Computed values

C (Fd-3m), on the r2SCAN structure by DD-r2SCANH → computed bandgap 5.59 eV [measured: band gap 5.45 eV (diamond, 298 K)]
orthorhombic In2MgS4 (Imma), r2SCAN-optimized structure by evGW0 → computed bandgap 2.39 eV
cubic KF (Fm-3m), r2SCAN-optimized structure by QSGW → computed bandgap 13.15 eV [measured: band gap 10.9 eV]
α-Mg2SiO4, r2SCAN-optimized structure by hybrid DFT (HSE06) → computed bandgap 6.70 eV [measured: band gap 8.7 eV (forsterite, 300 K, normal-incidence specular reflectance)]